Nb4CrMoB4 [P4/m] by PET-OMat-S (machine-learned potential) -> cell volume per atom 12 Å3/atom
MnCo₇ [P6̄m2] by r2SCAN (remark: doubtful) -> cell volume per atom 11 Å3/atom
AgRu₂Al₃In [Amm2] by PBEsol -> cell volume per atom 15 Å3/atom
ordered Zn₂SnTe₁.₅Se₁.₅ [C2/m] by PET-OMat-S (machine-learned potential) -> cell volume per atom 28 Å3/atom
D03 Fe₃Si, -4.5% axial strain in the [111] direction by r2SCAN (remark: doubtful) -> cell volume per atom 11 Å3/atom [expt.: unstrained Fe3Si (Fm-3m): volume 11.34 Å³/atom (diffraction)]
ordered Sc₀.₂In₀.₄Al₀.₄N [R3m] by r2SCAN -> cell volume per atom 13 Å3/atom
Y₂Ru₃Cu [R3̄m], (0001)-plane biaxial strain: +1.2% by r2SCAN -> cell volume per atom 18 Å3/atom
Ni₂Au₄Cu₃Sn₃ [P3m1] by PET-OMat-S (machine-learned potential) -> cell volume per atom 17 Å3/atom